First-principles data

magnesium mercury cadmium telluride (Mg2HgCdTe4) (space group P3m1) by WC -> enthalpy of formation -0.54 eV atom⁻¹
PdCdIn4 intermetallic (space group P4/mmm) by vdW-DF3-opt2 -> cell volume per atom 24.6 Å3/atom
lanthanum vanadium sulfide (LaVS4) (space group I4_1/a) by PBEsol -> min. optical phonon freq. at Γ (imag. as negative) 28.23 cm⁻¹
rocksalt YN (space group Fm-3m), [001] axis strained uniaxially by +0.75% by QSGW -> calculated VBM–CBM gap 1.37 eV; vs expt.: unstrained YN (Fm-3m): band gap 1.5 eV
Co5Ag3 intermetallic (space group P3m1), nonmagnetic calculation by AM05 (remark: doubtful: it includes the strain energy of another functional's geometry) -> relative energy (reference: run with ferromagnetic initial moments) 262.2 meV per Co atom
VHg intermetallic (space group Pm-3m) by AM05 (remark: not the ground state) -> magnetic moment per atom 0.49 μB per atom
VNb intermetallic (space group Pmm2) by HISS (remark: doubtful: it relaxed to a cell whose proportions differ from the given one's by over 8%) -> near-Fermi-level density of states (DOS, window half-width ≈ 0.2 eV) 0.946 states/eV per atom
calcium silver bismuth phosphide (Ca3Ag3BiP2) (space group P-6) by MS2 -> enthalpy of formation -0.65 eV atom⁻¹
ReSnS2Se2 (space group P-3m1) by optB86b-vdW -> near-Fermi-level density of states (DOS, window half-width ≈ 0.2 eV) 0.551 states/eV per atom, degree of spin polarisation around E_F 56.84 %, largest local magnetic moment (spin contribution) 0.841 μ_B
cadmium magnesium sulfide (CdMgS2) (space group I-42d) by PET-MAD-S 1.6 (machine-learned potential) -> cell volume per atom 23.9 Å3/atom
yttrium lithium germanide (Y3Li4Ge4) (space group Immm), lattice parameters set to Y3Cu4Ge4 values by MACE-MPA-0 (machine-learned potential) -> G_H 53.73 GPa, polycrystalline Young's modulus (Hill) 132.5 GPa, polycrystalline Poisson's ratio ν (Hill average) 0.233, aggregate compressional wave velocity V_P 5.595 km/s, polycrystalline shear wave velocity 3.303 km/s, Debye temperature (elastic) 416.2 K
strontium vanadium oxide (Sr3V2O8) (space group R-3m), [1-100] axis strained uniaxially by +1.5% by PBEsol -> calculated VBM–CBM gap 3.62 eV; vs expt.: unstrained Sr3V2O8 (R-3m): band gap 3.45 eV (powder, 295 K, UV-visible diffuse reflectance)